{"formula": "Al3P2As", "sg": "No. 156", "xc": "GFN1-xTB (tight binding)", "average volume per atom [Å³/atom]": 21.5}
{"formula": "hcp Li", "sg": "P63/mmc", "case": "+1.8% shear strain between [11-20] and [1-100]", "xc": "PBE", "remark": "without LO-TO splitting", "ω_max(Γ) [1/cm]": 320}
{"formula": "CdMn2O3", "sg": "C2/m", "case": "spins alternating (010) planes", "xc": "rSCAN", "remark": "doubtful: it includes the strain energy of another functional's geometry", "total energy relative to the ferromagnetically initialized calculation [meV per Mn atom]": -14.27}
{"formula": "Ga2Al2PAs3", "sg": "No. 115", "case": "(001) plane strained biaxially by -0.5%", "xc": "PET-OMAD-S (machine-learned potential)", "average volume per atom [Å³/atom]": 22.0}
{"formula": "TaW2ReS8", "sg": "P-6m2", "xc": "PBE+D3(BJ)", "remark": "doubtful", "largest atomic spin magnetic moment [Bohr magnetons]": 0.473}
{"formula": "Ta2Nb2VN5", "sg": "No. 12", "case": "at 6 GPa", "xc": "PBEsol", "a [Å]": 10.10, "length of lattice vector b [Å]": 3.030, "c-axis lattice parameter [Å]": 7.478, "crystallographic density D_x [g cm⁻³]": 11.12, "mean NN distance [Å]": 2.115, "shortest Ta–neighbor distance in the first coordination shell [Å]": 2.098}
{"formula": "TeSe2", "sg": "No. 96", "xc": "PET-MAD-S 1.6 (machine-learned potential)", "remark": "without LO-TO splitting", "ω_max(Γ) [1/cm]": 208}
{"formula": "TaCo2Ag", "sg": "No. 225", "xc": "RPBE", "average volume per atom [Å³/atom]": 14.0}
{"formula": "SnPtS4", "sg": "No. 164", "xc": "PBE+D3(BJ)", "reciprocal of the direction-averaged inverse hole effective mass [m_0]": 1.398}
{"formula": "LiAu7O4", "sg": "No. 12", "xc": "PBE", "⟨d⟩ from the Li site to its 2 NNs [Å]": 1.862}
{"formula": "B3 zinc monoxide", "case": "(111)-plane biaxial strain: +2%, cell clamped out of plane", "xc": "PET-MAD-S 1.6 (machine-learned potential)", "lowest optical-branch frequency at the BZ center (negative for an imaginary mode) [1/cm]": 359.8}
{"formula": "TaNb3N4", "sg": "No. 187", "case": "(0001) plane strained biaxially by +1.5%", "xc": "revPBE", "remark": "doubtful", "density of states within about 0.2 eV of the Fermi energy [states/eV per atom]": 0.103}
{"formula": "Co3Sn2S2", "sg": "No. 166", "experiment": "ordered moment = 0.3 μB (rhombohedral shandite, for Co, earlier transport measurements as cited)", "xc": "LDA", "density of states within about 0.2 eV of the Fermi energy [states/eV per atom]": 0.615, "spin polarization around the Fermi energy [%]": 16.52, "largest atomic spin magnetic moment [Bohr magnetons]": 0.242}
{"formula": "SnSi4Ge5", "sg": "No. 160", "case": "(10-10) plane strained biaxially by -1.5%", "xc": "PBEsol", "c-axis lattice parameter [Å]": 48.36, "crystallographic density D_x [g cm⁻³]": 4.463, "mean NN distance [Å]": 2.392, "shortest Sn–neighbor distance in the first coordination shell [Å]": 2.526, "distance from tin to the furthest atom in its first coordination sphere [Å]": 2.604, "perpendicular strain ε_⊥ along the (10-10) normal [%]": 0.967}
{"formula": "GeSiO4", "sg": "No. 216", "case": "in the SnSiO4 lattice", "xc": "LDA", "remark": "doubtful", "reciprocal of the direction-averaged inverse hole effective mass [m_0]": 1.732}
{"formula": "GeBi2Te4", "case": "sheet, +1% biaxial strain in its plane", "xc": "HSE06", "calculated VBM–CBM gap [eV]": 0.62}
{"formula": "KScHg2F8", "sg": "Cm", "xc": "WC", "average electron effective mass [m_0]": 0.80}
{"formula": "fcc titanium", "xc": "PBEsol", "density of states within about 0.4 eV of the Fermi energy [states/eV per atom]": 1.631}
{"formula": "PtPdSnSi", "sg": "No. 26", "xc": "PBEsol", "density of states within about 0.2 eV of the Fermi energy [states/eV per atom]": 0.249}
{"formula": "MgZnSiO4", "sg": "No. 24", "case": "[010]–[100] shear strain: +1.5%", "xc": "PBEsol", "average electron effective mass [m_0]": 0.37}
{"formula": "CdHgSeTe", "sg": "No. 156", "xc": "Stillinger-Weber (force field)", "average volume per atom [Å³/atom]": 30.9}
{"formula": "Cd4SeTe3", "sg": "P3m1", "xc": "HSEsol", "calculated VBM–CBM gap [eV]": 1.00}
{"formula": "cubic indium mononitride", "experiment": "InN (P63mc): volume = 15.39 Å³/atom (diffraction)", "xc": "LDA", "average volume per atom [Å³/atom]": 15.3}
{"formula": "SrMgO2", "sg": "No. 123", "xc": "r2SCAN", "formation energy per atom [eV per atom]": -2.61}
{"formula": "BaTaO3", "sg": "No. 221", "xc": "AM05", "average volume per atom [Å³/atom]": 13.5}
{"formula": "Ta2CN", "sg": "Pmmm", "case": "Pmmm order", "xc": "PET-OMAD-S (machine-learned potential)", "average volume per atom [Å³/atom]": 10.7}
{"formula": "MgCd2O3", "sg": "No. 164", "case": "(0001) plane strained biaxially by +2%", "xc": "PBE", "average volume per atom [Å³/atom]": 12.6}
{"formula": "Bi2Te3", "sg": "R-3m", "experiment": "volume = 33.95 Å³/atom (diffraction)", "xc": "PBE+D3(BJ)", "average volume per atom [Å³/atom]": 33.6}
{"formula": "BaNi2P2O8", "sg": "R-3", "case": "+0.5% biaxial strain in the (10-10) plane", "xc": "PBEsol", "calculated VBM–CBM gap [eV]": 1.52}
{"formula": "Na2CO3 (disodium carbonate)", "sg": "No. 12", "xc": "revPBE+D3", "remark": "doubtful", "reciprocal of the direction-averaged inverse hole effective mass [m_0]": 3.284}
{"formula": "Cs4KF5", "sg": "No. 12", "xc": "PBEsol", "calculated VBM–CBM gap [eV]": 5.62}
{"formula": "HfGeO4", "sg": "Cmmm", "case": "+5.4% shear strain between [001] and [100]", "xc": "MACE-MPA-0+D3(BJ) (machine-learned potential)", "lowest optical-branch frequency at the BZ center (negative for an imaginary mode) [1/cm]": 119.7}